EuTa₂O₆ [P4/mmm], -0.8% biaxial strain parallel to (001) / DFT-PBE / volume per atom: 13.8 Å³ per atom [observed: unstrained EuTa2O6 (Pmmm): volume 13.02 Å³/atom (diffraction)]
MoReTe4 [Cm] / DFT (LDA) / volume per atom: 24.8 Å³ per atom
Lu4PdCd [F-43m] / DFT-PBEsol / volume per atom: 23.8 Å³ per atom
Co₄GeAs [P-6m2] / DFT-PBE / volume per atom: 11.6 Å³ per atom
InB₅P₆ [Cm] / DFT-PBE / volume per atom: 13.7 Å³ per atom
InNiO₃ [P6₃/mmc] / DFT-PBE / volume per atom: 11.4 Å³ per atom
BiSbTe₃ [R3m], -2.25% biaxial strain parallel to (0001) / CHGNet 0.3.0+D3(BJ) (machine-learned potential) / volume per atom: 32.2 Å³ per atom
ordered Sn₀.₂₅Si₀.₇₅O₂ [C2/m], -2% biaxial strain parallel to (010) / DFT-PBE / volume per atom: 8.8 Å³ per atom